MgV2O5 (Cmcm, No. 63), under uniaxial strain of +1.2% in the [001] direction by hybrid DFT (HSE06) => theoretical VBM–CBM gap 3.5 eV
ZnAl2Se2S2 (P-4) by DFT (r2SCAN) => hole effective mass mh* harmonically averaged over directions 0.997 m0
Pb5HgO6 (C2/m) by DFT-PBEsol (remark: doubtful) => hole effective mass mh* harmonically averaged over directions 0.418 m0
SiSe2 (C2221, No. 20) by r2SCAN+D3(BJ) => ΔEf -0.4 eV per atom [experiment: SiSe2 (phase not stated): formation enthalpy -177.6 kJ/mol (single crystal, 298.15 K, fluorine combustion calorimetry)]
Co2Ag3Al3 (P4/mmm, No. 123), under an applied pressure of 10 GPa by HSEsol => density of states within about 0.2 eV of the Fermi energy 0.257 states/eV per atom, spin polarisation in the vicinity of the Fermi level -13.82 %, maximum spin magnetic moment on a single atom 1.457 μ_B
In2Te (P63/mmc, No. 194) by DFT (LDA) => atomic volume 29 Å³ per atom
Ir2ZnAl (P4/mmm, No. 123) by GAM => theoretical VBM–CBM gap 0.0 eV
Sc5In4Tl (P4/mmm, No. 123) by DFT (r2SCAN) => density of states within about 0.2 eV of the Fermi energy 0.844 states/eV per atom
KMnBiCl6 (P312), spins alternating (0001) planes by DFT (r2SCAN) => atomic volume 30 Å³ per atom
KNaBeGeCl6 (R3, No. 146), under biaxial strain of +2% in the (0001) plane by DFT (r2SCAN) (remark: doubtful) => conduction-band effective mass 1.55 m0
GePtO4 (I41md, No. 109) by DFT-PBEsol => ΔEf -1.2 eV per atom
ordered Ba0.5Sr0.5TiSn2O6 (I4mm, No. 107), under biaxial strain of -1% in the (001) plane by DFT-PBEsol (remark: doubtful) => conduction-band effective mass 0.74 m0
Cd2Pb3Sn3S8 (Pmm2), +1.5% uniaxial strain along [100], other dimensions held by r2SCAN0 => theoretical minimum direct energy gap 0.963 eV
HgTe (P-3m1, No. 164) by DFT (LDA) => density of states within about 0.2 eV of the Fermi energy 0.118 states/eV per atom, elastic tensor component C11 53.89 GPa, elastic tensor component C12 28.61 GPa, elastic tensor component C13 29.05 GPa, elastic tensor component C33 83.49 GPa, elastic tensor component C44 -1.07 GPa
CdZn4Se3Te2 (Cm) by DFT (LDA) => conduction-band effective mass 0.06 m0
Ba2MgSeO6 (Fm-3m) by DD-r2SCANH => theoretical VBM–CBM gap 3.4 eV
TaSe2 (R-3m, No. 166) by rVV10 => compression modulus 42 GPa [experiment: TaSe2 (phase not stated): bulk modulus 44 GPa]
corundum-type Mg4Ta2O9 (P-3c1) by DFT-PBEsol => atomic volume 11 Å³ per atom [experiment: volume 10.82 Å³/atom (diffraction)]
C7H4Br2S (P21/m, No. 11) by r2SCAN+D3(BJ) => calculated density 2.386 g/cm3, mean nearest-neighbor separation 1.310 Å, a-axis lattice constant 4.013 Å, b 14.03 Å, lattice constant c 6.954 Å, cell angle beta (conventional cell) 95.78 °
CeBiTe (P4/nmm, No. 129), in the LaBiTe lattice by DFT (r2SCAN) => net magnetization 0.3 μB per atom
Zr2Sn3Se10 (C2/m, No. 12), under uniaxial strain of -1.6% in the [010] direction by rev-vdW-DF2 => atomic volume 26 Å³ per atom
FeBiO (R-3m, No. 166) by hybrid DFT (HSE06) => theoretical VBM–CBM gap 0.0 eV
ordered CdBe2Se1.5Te1.5 (P3m1, No. 156) by hybrid DFT (HSE06) => atomic volume 23 Å³ per atom
Ni3Au2AgIn2 (Amm2, No. 38), in the Ni3Au2AgBi2 lattice by DFT-PBEsol => density of states within about 0.2 eV of the Fermi energy 0.676 states/eV per atom
ordered Al0.5In0.5SiTe3 (P312, No. 149) by DFT (LDA) => atomic volume 28 Å³ per atom
CaMnSb2 (P4/nmm, No. 129) by DFT-PBEsol => ΔEf -0.5 eV per atom
Ir2PtPd (P4/mmm, No. 123) by rVV10 => density of states within about 0.2 eV of the Fermi energy 1.371 states/eV per atom, mean magnitude of the group velocity on the Fermi surface 3.487 10⁵ m/s, polycrystalline shear modulus in the Voigt-Reuss-Hill approximation 114.1 GPa, Young's modulus (Voigt–Reuss–Hill average) 297.8 GPa, elastic tensor component C11 395.9 GPa, elastic tensor component C12 166.2 GPa
rutile TiO2 by MS1 => atomic volume 11 Å³ per atom [experiment: volume 10.39 Å³/atom (diffraction)]
Nb3VCo2Si4 (C2, No. 5) by PET-OMat-S (machine-learned potential) => atomic volume 14 Å³ per atom
HfCoGa5 (P4/mmm, No. 123) by HISS => atomic volume 15 Å³ per atom
Nb3WFe2 (P4/mmm, No. 123), (110)-layered antiferromagnetic order by DFT (LDA) => net magnetization 0.0 μB per atom
TiSnZrS3Se3 (R3, No. 146) by SevenNet-l3i5+D3(BJ) (machine-learned potential) => minimum optical phonon frequency ω_min at the Γ point (imaginary modes negative) 67.97 cm⁻¹